Simulation summary

| formula | space group | case | measured | method | result |
|---|---|---|---|---|---|
| ScAlN2 | P3m1 | +1.6% biaxial strain in the (0001) plane | - | PW91 | energy relative to the unstrained cell 4.206 meV/atom; mean in-plane stress, positive in tension 3.186 GPa |
| rhombohedral SrHgO₂ | R-3m, rhombohedral | - | - | PET-OMAD-S (machine-learned potential) | bulk modulus 60 GPa |
| cubic VFeP | F-43m, cubic | - | - | DFT (PBEsol) | shear modulus (Hill average) 119.0 GPa; Young's modulus (Hill average) 305.6 GPa; elastic constant C11 377.8 GPa; elastic constant C12 164.0 GPa; elastic constant C44 127.9 GPa |
| fcc Ir | Fm-3m | - | volume = 14.15 Å³/atom (diffraction) | DFT (LDA) | volume 14 Å³/atom |
| tetragonal KTcS₄ | I4₁/a, tetragonal | - | - | DFT (PBEsol) | lowest optical phonon at the zone centre (negative if imaginary) -33.13 cm⁻¹ |
| B3 BeTe | - | -2% uniaxial strain parallel to [111] | - | GFN1-xTB (tight binding) | volume 21 Å³/atom |
| TiSiC2 | P-4m2 | - | - | GW (G0W0 from PBE) | calculated band gap 0.9 eV |
| cubic LiBaF₃ | Pm-3m, cubic | P = 8 GPa | - | rev-vdW-DF2 | volume 12 Å³/atom |
| NbP | P-6m2 | - | - | optB88-vdW | lowest optical phonon at the zone centre (negative if imaginary) 310.5 cm⁻¹ |
| cubic Ba₂RuTaO₆ | Fm-3m, cubic | - | - | DFT (LDA) | density of states within about 0.2 eV of the Fermi level 0.453 states/eV per atom; spin polarisation near the Fermi level -23.15 %; largest spin moment on one atom 0.372 μB |
| cubic Co₃OsAl₄ | Im-3m, cubic | - | - | DFT (PBEsol) | density 8.253 g/cm³; mean distance to the nearest neighbour 2.494 Å; lattice constant a 5.760 Å; mean distance from Os to its 8 nearest neighbours 2.494 Å; mean distance from Co to its 8 nearest neighbours 2.494 Å |
| BeZnS2 | P-4m2 | -3.6% uniaxial strain along [100], other dimensions held | - | DFT (LDA) | hole mass (harmonic mean over directions) 0.423 m_e; energy relative to the unstrained cell 11.90 meV/atom; uniaxial stress, positive in tension -6.552 GPa |
| AlSb | F-43m | - | shear modulus = 31.1 GPa (zincblende, isotropic polycrystal average), Young's modulus = 83 GPa (polycrystal, 298 K), C11 = 89.4 GPa (cubic ZnS structure), C12 = 44.27 GPa (single crystal, 300 K), C44 = 40.76 GPa (single crystal, 298 K) | DFT (PBEsol) | shear modulus (Hill average) 28.80 GPa; Young's modulus (Hill average) 73.35 GPa; elastic constant C11 80.57 GPa; elastic constant C12 40.61 GPa; elastic constant C44 36.80 GPa; highest zone-centre vibration of the computed cell 336.1 cm⁻¹ |
| hcp Mg | P6₃/mmc, hexagonal | - | - | EAM (force field) | lowest optical phonon at the zone centre (negative if imaginary) 112.8 cm⁻¹ |
| stishovite (SiO₂) | - | - | formation enthalpy = -874.4 kJ/mol (stishovite, 298 K) | DFT (PBEsol) | energy of formation -2.8 eV/atom |
| Al3Ag | P4/mmm | on the lattice of Ru3Ag | - | DFT (PBEsol) | mean distance to the nearest neighbour 2.687 Å; mean distance from the Al site to its 12 nearest neighbours 2.718 Å |